Computed values

Compound, Symmetry, Method, Cell volume per atom [Å^3/atom], measured
CaPtBe, "I4_1md, No. 109", r2SCAN+rVV10, 18.4, -
K2TiCl6, "P-31m, No. 162", r2SCAN+rVV10, 30.8, K2TiCl6 (Fm-3m): volume = 26.08 Å³/atom (diffraction)
LiSnBr3, "R3c, No. 161", r2SCAN+rVV10, 28.8, -
Cu2Ge5Se12, "I-4, No. 82", r²SCAN, 26.0, -
MgRhSn, "Pnma, No. 62", GGA-PBEsol, 20.0, -
WTc2Ga, Fm-3m, r2SCAN+rVV10, 14.5, -
ReRh2Pt, P4mm, r²SCAN, 14.3, -
ilmenite-type CdGeO3, -, r²SCAN, 11.3, CdGeO3 (C2/c): volume = 12.98 Å³/atom (diffraction)